{"compound": "ordered Ga0.875Al0.125Te0.375Se0.625", "space_group": "P3m1", "system": "biaxial ε∥ = +1.5%, (0001) plane", "method": "MN15", "computed band gap [eV]": 2.2}
{"compound": "URhAl", "space_group": "P-62m", "system": "under uniaxial strain of +2.25% in the [0001] direction, other dimensions fixed", "method": "DFT-PBEsol", "computed band gap [eV]": 0.0, "experiment": "unstrained URhAl (P-62m): band gap = 0 eV (a metal, no gap)"}
{"compound": "Fe7Co2", "space_group": "P-3m1", "method": "HSEsol", "computed band gap [eV]": 0.0}
{"compound": "CaSbSe3", "space_group": "R-3", "system": "on the lattice of CaSbS3", "method": "PBE0-1/3", "computed band gap [eV]": 3.1}
{"compound": "Mn2Ag2AsS6", "space_group": "C2", "method": "DFT-r2SCAN", "remark": "doubtful", "computed band gap [eV]": 0.0}
{"compound": "BaBiSbO6", "space_group": "P312", "system": "in the BaBiAsO6 lattice", "method": "PBEsol+D3(BJ)", "computed band gap [eV]": 1.9}
{"compound": "WZnAl2", "space_group": "Pmm2", "method": "DFT-HSE06", "computed band gap [eV]": 0.0}
{"compound": "Lu6O3N2", "space_group": "C2/m", "system": "biaxial ε∥ = -0.75%, (100) plane", "method": "HSE12", "computed band gap [eV]": 0.0}
{"compound": "TiC", "space_group": "P-6m2", "method": "GW (G₀W₀@PBEsol)", "computed band gap [eV]": 0.0}
{"compound": "KHTeO3", "space_group": "P-1", "method": "TM", "computed band gap [eV]": 3.4}
{"compound": "wolframite-type MnMoO4", "space_group": "P2/c", "system": "biaxial ε∥ = -2.25%, (001) plane", "method": "PBEsol+U", "computed band gap [eV]": 0.7}
{"compound": "FeIn4", "space_group": "Im-3m", "system": "120-degree spiral spin configuration", "method": "DFT-PBEsol", "computed band gap [eV]": 0.0}